Computed values

| Formula | Symmetry | System | Functional | Remark | Result | measured |
|---|---|---|---|---|---|---|
| InSb (indium antimonide) | - | Gd on the In site (GdIn), 25% Gd-doped | HSE06+SOC | - | calculated max. energy gap near EF 0.958 eV; calculated electronic gap between occupied and empty levels 0.958 eV; net spin magnetic moment per cell 6.954 Bohr magnetons; largest atomic spin magnetic moment 6.879 Bohr magnetons; maximum absolute local orbital moment 0.001 Bohr magnetons | undoped InSb (sphalerite, F-43m): band gap 0.17 eV (300 K, direct) |
| rhombohedral double perovskite Ba2BiO6Ta | - | - | r2SCAN+D3(BJ)-ATM | - | calculated max. energy gap near EF 2.915 eV; calculated electronic gap between occupied and empty levels 2.915 eV | Ba2BiO6Ta (R-3): band gap 3.2 eV (film, 40 nm, optical absorption) |
| GaAl2As2Sb | Imm2 | neutral Al vacancy, 30-atom cell | MS-B86bl | - | calculated max. energy gap near EF 1.170 eV; calculated electronic gap between occupied and empty levels 0.000 eV | - |
| CaPb4S5 | I4/m | neutral vacancy on the Pb sublattice (VPb), calculated in a cell of 30 atoms | HSE06 | - | calculated max. energy gap near EF 1.735 eV; calculated electronic gap between occupied and empty levels 0.000 eV | - |
| geikielite (magnesium titanate) | R-3 | Cu on the Ti site (CuTi), 1-in-14 replacement | r2SCAN0 | doubtful: the run may have ended in a false, metastable or unconverged electronic or spin state | calculated max. energy gap near EF 2.588 eV; calculated electronic gap between occupied and empty levels 0.000 eV; largest atomic spin magnetic moment 0.941 Bohr magnetons | undoped MgTiO3 (R-3): band gap 3.7 eV (298 K) |
| MgCd7Se6Te2 | C2 | - | r2SCAN-L | - | calculated max. energy gap near EF 1.001 eV; calculated electronic gap between occupied and empty levels 1.001 eV | - |
| calcium titanate-type magnesium aluminate | - | - | evGW0@PBEsol | - | calculated max. energy gap near EF 8.229 eV; calculated electronic gap between occupied and empty levels 8.229 eV | - |
| hexagonal GaO3Y | P6_3cm | Sr on the Y site (SrY) (site 1 of 2), 1-in-6 replacement | HSE06 | - | calculated max. energy gap near EF 3.418 eV; net spin magnetic moment per cell 1 Bohr magnetons; largest atomic spin magnetic moment 0.335 Bohr magnetons | - |
| Y3AlO6 | R-3 | neutral Li interstitial, 40-atom cell | r2SCAN | - | calculated max. energy gap near EF 5.139 eV; calculated electronic gap between occupied and empty levels 0.000 eV | - |
| SiO2 (silica) | C2/m | Pd on the Si site (PdSi) (site 1 of 2), 1-in-12 replacement | B3PW91 | - | calculated max. energy gap near EF 3.290 eV; calculated electronic gap between occupied and empty levels 2.248 eV; net spin magnetic moment per cell 2 Bohr magnetons; largest atomic spin magnetic moment 0.807 Bohr magnetons | undoped SiO2 (amorphous, fused silica): band gap 8.9 eV |
| Zn2SSe | P1 | neutral S vacancy (site 3 of 3), 36-atom cell | PBEsol | - | calculated max. energy gap near EF 1.333 eV; calculated electronic gap between occupied and empty levels 1.333 eV | - |
| γ-Y2Si2O7 | P21/c | - | r2SCAN+D3(BJ)-ATM | - | calculated max. energy gap near EF 5.651 eV; calculated electronic gap between occupied and empty levels 5.651 eV | - |
| ordered Ge0.125Si0.875 | P-4m2 | - | SCAN+rVV10 | - | calculated max. energy gap near EF 0.719 eV; calculated electronic gap between occupied and empty levels 0.719 eV | - |
| ordered InP0.75Sb0.25 | Pmm2 | neutral vacancy on the Sb sublattice (VSb), calculated in a cell of 32 atoms | HSE06 | - | calculated max. energy gap near EF 0.252 eV; calculated electronic gap between occupied and empty levels 0.205 eV; net spin magnetic moment per cell 1 Bohr magnetons | - |
| S4SnTi | P222_1 | - | AM05 | - | calculated max. energy gap near EF 1.349 eV; calculated electronic gap between occupied and empty levels 1.349 eV | - |
| ordered AlAs0.75Sb0.25 | I2_12_12_1 | neutral vacancy on the Al sublattice (VAl) (next to 2 As and 2 Sb), calculated in a cell of 32 atoms | PBEsol+D3(BJ) | - | calculated max. energy gap near EF 0.648 eV; calculated electronic gap between occupied and empty levels 0.000 eV | - |
| Na6OTe2 | P-3m1 | - | RS-DDH | - | calculated max. energy gap near EF 2.780 eV; calculated electronic gap between occupied and empty levels 2.780 eV | - |
| CdS2Te2Zn3 | Pm | neutral Cd self-interstitial (Cd_i), calculated in a cell of 32 atoms | PBEsol | - | calculated max. energy gap near EF 0.597 eV; calculated electronic gap between occupied and empty levels 0.597 eV | - |
| SrHfO3 | R-3c | - | HSE06 | - | calculated max. energy gap near EF 5.759 eV; calculated electronic gap between occupied and empty levels 5.759 eV | SrHfO3 (cubic perovskite, Pm-3m): band gap 6.1 eV |
| C6Si5Ti | R3 | - | TASK | - | calculated max. energy gap near EF 2.324 eV; calculated electronic gap between occupied and empty levels 2.324 eV | - |
| BeCu2Br4 | I-42m | Te substituting for Br, 1 in 20 | HSE06 | - | calculated max. energy gap near EF 2.205 eV; calculated electronic gap between occupied and empty levels 1.116 eV; net spin magnetic moment per cell 1 Bohr magnetons; largest atomic spin magnetic moment 0.294 Bohr magnetons | - |
| triclinic bismuth niobate | - | Ag on the Bi site (AgBi) (6-fold site), 1-in-4 replacement | B3PW91 | - | calculated max. energy gap near EF 2.101 eV; calculated electronic gap between occupied and empty levels 1.879 eV | BiNbO4 (P-1): optical gap 3.36 eV (at an unstated temperature, by diffuse reflectance, on a polycrystal) |
| Mg4Zn3O7 | R3 | neutral O vacancy (site 2 of 3), 28-atom cell | DSH | - | calculated max. energy gap near EF 4.643 eV; calculated electronic gap between occupied and empty levels 4.643 eV | - |
| Gd2Sn2O7 (gadolinium stannate) | Fd-3m | Ge on the Sn site (GeSn), 1-in-8 replacement | HSE06 | - | calculated max. energy gap near EF 4.498 eV; calculated electronic gap between occupied and empty levels 4.498 eV; net spin magnetic moment per cell 56 Bohr magnetons; largest atomic spin magnetic moment 6.928 Bohr magnetons | undoped Gd2Sn2O7 (Fd-3m): band gap 4.9 eV (experimental value quoted from Pei et al.) |